wolframite indium tantalate, H substituting for O (HO) (next to 1 In and 2 Ta), with 3.12% hydrogen
functional: EV93
calculated largest gap near E_F: 3.354 eV
calculated occupied-unoccupied gap: 0.344 eV

monoclinic antimony triselenide in P2_1/m, Br substituting for Se (BrSe) (site 3 of 3), 1-in-24 replacement
functional: rev-vdW-DF2
remark: doubtful: the cells may differ in a second way, such as a distortion that only some of them made, so their differences needn't come from the stated change
calculated largest gap near E_F: 0.531 eV
experiment: undoped Sb2Se3 (phase not stated): band gap 1.2 eV (direct, approximate)

kyanite (Al2SiO5) in P-1, W substituting for Al (site 1 of 4), 1 in 8
functional: HSE06
calculated largest gap near E_F: 3.246 eV
calculated occupied-unoccupied gap: 3.204 eV
net magnetic moment of the simulation cell (spin only): 3 μB
highest spin magnetic moment among all atomic sites: 1.638 μB
experiment: undoped Al2SiO5 (kyanite, P-1): band gap 9.4 eV (300 K, normal-incidence specular reflectance)

monoclinic In2GaAlP4 in Pm
functional: M11
calculated largest gap near E_F: 6.145 eV
calculated occupied-unoccupied gap: 6.145 eV
experiment: Al0.25Ga0.25In0.5P (alloy, F-43m): band gap 2.25 eV (disordered alloy, at direct-indirect crossover composition)

trigonal Cd2Zn4SeTe5 in P3m1, neutral native Te interstitial (Te_{i}), calculated in a cell of 36 atoms
functional: PBEsol
calculated largest gap near E_F: 0.278 eV
calculated occupied-unoccupied gap: 0.278 eV

rhombohedral CdCoC2O6 in R-3
functional: HSEsol
calculated largest gap near E_F: 4.271 eV
calculated occupied-unoccupied gap: 4.271 eV
highest spin magnetic moment among all atomic sites: 2.725 μB

MgSe in Pmmn, Ag substituting for Mg (site 2 of 2), 1 in 24
functional: r²SCAN+D3(BJ)
calculated largest gap near E_F: 2.427 eV
calculated occupied-unoccupied gap: 0.339 eV
experiment: undoped MgSe (zinc blende, F-43m): band gap 4.05 eV (300 K)

chalcopyrite copper gallium telluride, Mo substituting for Ga (MoGa), 1-in-10 replacement
functional: HSE06
calculated largest gap near E_F: 1.169 eV
calculated occupied-unoccupied gap: 1.169 eV
net magnetic moment of the simulation cell (spin only): 1 μB
highest spin magnetic moment among all atomic sites: 0.860 μB
experiment: undoped CuGaTe2 (chalcopyrite, I-42d): band gap 1.23 eV

rhombohedral Ga2Al5As4Sb3 in R3m, neutral Al vacancy (VAl) (site 4 of 5), calculated in a cell of 42 atoms
functional: TASK
remark: doubtful: the moment doesn't fit the electron count, so bands are partly filled on this k-mesh
calculated largest gap near E_F: 0.332 eV
calculated occupied-unoccupied gap: 0.000 eV

SnS2 in R-3m, Ge substituting for Sn (site 1 of 2), 1 in 12
functional: rev-vdW-DF2
calculated largest gap near E_F: 0.660 eV
calculated occupied-unoccupied gap: 0.660 eV
experiment: SnS2 (P-3m1): band gap 2.22 eV (single crystal, n-type, grown by chlorine vapor transport)

ZrP2O6F2, Cl substituting for F (ClF) in a sheet, 1-in-6 replacement
functional: HISS
calculated largest gap near E_F: 7.140 eV
calculated occupied-unoccupied gap: 7.140 eV

monoclinic Ga5AlN2P4 in Cm, O substituting for N (ON) (site 1 of 2), 1-in-6 replacement
functional: PBEsol
calculated largest gap near E_F: 0.342 eV
calculated occupied-unoccupied gap: 0.000 eV

LiHSe in Cc, neutral Li vacancy, 72-atom cell
functional: HSE06
remark: doubtful: the k-mesh, or the interpolation on it, may be too coarse
calculated largest gap near E_F: 3.509 eV

monoclinic nickel(II) tungstate in P2/c, Y substituting for W (YW), 1-in-4 replacement
functional: HISS
remark: not the ground state
calculated largest gap near E_F: 1.832 eV
calculated occupied-unoccupied gap: 1.832 eV
net magnetic moment of the simulation cell (spin only): 5 μB
highest spin magnetic moment among all atomic sites: 1.759 μB
experiment: NiWO4 (P2/c): optical gap 3.0 eV (from a Tauc plot that assumes an indirect gap, at room temperature, by optical absorption, on a platelet of compacted powder)

monoclinic strontium orthogermanate in P2_1/m, neutral Sr vacancy (VSr) (site 1 of 2), calculated in a cell of 28 atoms
functional: DD-RSH-CAM
remark: doubtful
calculated largest gap near E_F: 4.138 eV

triclinic BiN9 in P-1
functional: DD-RSH-CAM
calculated largest gap near E_F: 3.835 eV
calculated occupied-unoccupied gap: 3.835 eV